Simulation summary

Compound  Symmetry  System  Theory  Remark  Result  measured
BaMgNi5P2  P4/mmm  -0.5% [110] uniaxial strain  DFT-r2SCAN  -  density of electronic states g(E) within roughly 0.2 eV on either side of the Fermi level 0.626 states/eV per atom; strain energy per atom 0.003 meV/atom; applied uniaxial stress (σ > 0 for tension) -0.056 GPa  -
LiCo2SbSe4  I-42m  -1% biaxial strain parallel to (001)  DFT-r2SCAN  -  density of electronic states g(E) within roughly 0.2 eV on either side of the Fermi level 0.808 states/eV per atom; strain energy per atom 0.656 meV/atom; mean in-plane stress σ∥ (positive = tensile) -0.471 GPa  -
AlGaS2Se  Cmc21  +0.8% biaxial strain in the (010) plane  GLLB-SC  -  calculated smallest valence-to-conduction band gap at the same k-point 3.945 eV  -
Pd5Ag2Se  I4mm  -  DFT-HSE06  -  density of electronic states g(E) within roughly 0.2 eV on either side of the Fermi level 0.273 states/eV per atom; Hill-averaged shear modulus GH 25.11 GPa; Hill-averaged Young's modulus 70.05 GPa; C11 117.0 GPa; C12 106.7 GPa; C13 92.61 GPa  -
CsCl-type MnPd  -  -  WC  not the ground state  cell volume per atom 14.6 Å^3/atom  volume 15.63 Å³/atom (diffraction)
RbPbRhF6  F-43m  -  DFT-HSE06  -  calculated electronic band gap 4.05 eV  -
CoO  P42/mmc  -  DFT-r2SCAN  -  length of lattice vector a 2.717 angstrom; c 5.095 angstrom; calculated density 6.614 g/cm3; average nearest-neighbor distance 1.862 angstrom  CoO (Fm-3m): density 6.5 g/cm³ (298 K)
C9H5N  P-1  under 0.5 GPa pressure  RS-DDH  -  calculated smallest valence-to-conduction band gap at the same k-point 5.141 eV  -
InSe  -  sheet, +1.6% uniaxial strain along a shortest lattice vector  DFT-r2SCAN  -  strain energy per atom 1.409 meV/atom; in-plane uniaxial stress (+ tensile, − compressive) 0.815 N/m  -
N  P63/mmc  +2% biaxial strain parallel to (0001)  HSE06+D3  doubtful: two programs disagree under rev-vdW-DF2  hole eff. mass (directional harmonic avg.) 3.294 m0  -
B2 NiAl  -  -  PET-OMat-S (machine-learned potential)  -  cell volume per atom 12.0 Å^3/atom  volume 11.96 Å³/atom (diffraction)
CH3GeNO  Pnma  under 6 GPa pressure  r²SCAN+D3(BJ)  -  electron effective mass 0.65 m0  -
Re4Fe2PtPd3  P4mm  at the lattice parameters of Re4Fe2PtNi3  r²SCAN-L  -  calculated electronic band gap 0.00 eV  -
MnGe2F6  P-1  -  GW (G0W0 from HSE06)  -  calculated electronic band gap 6.57 eV  -
Sr2GeO4  Fddd  +1.6% uniaxial strain along [100]  DFT-PBEsol  -  calculated smallest valence-to-conduction band gap at the same k-point 3.549 eV  -
In4AgAl3  P4/mmm  -  DFT-HSE06  -  cell volume per atom 21.3 Å^3/atom  -
Na2MnSnTe4  P-4  -  PBEsol+DMFT  -  largest paramagnetic-state d-shell local moment at long times 4.717 μ_B; largest instantaneous d-shell magnetic moment 4.748 μ_B  -
K2SnAs2  Ibam  +1.6% uniaxial strain along [010]  DFT-r2SCAN  -  calculated electronic band gap 1.31 eV  -
C6H16Al2Cl4N2  P-1  -  HSE06+BSE  -  binding energy of the lowest zero-momentum exciton 1.707 eV; E_opt (first bright exciton) 5.816 eV; index of refraction at 589 nm (excitons included) 1.694  -
MnFeIr2Co2In2  I222  -  vdW-DF2  -  density of electronic states g(E) within roughly 0.4 eV on either side of the Fermi level 0.607 states/eV per atom; spin polarization near the Fermi level 6.12 %; highest spin moment of any atom 3.213 μ_B  -
VFe5S8  Pm  under 20 GPa pressure  PET-OMat-S (machine-learned potential)  -  cell volume per atom 13.0 Å^3/atom  -
RbMgIrCl6  P312  -  DFT-PBEsol  doubtful  electron effective mass 5.38 m0  -
WNi2Si2  I4/mmm  -  TM  -  cell volume per atom 12.2 Å^3/atom  -
ZrNbSe2Te2  P-3m1  -  DFT-r2SCAN  doubtful: it includes the strain energy of another functional's geometry  formation enthalpy -0.92 eV per atom  -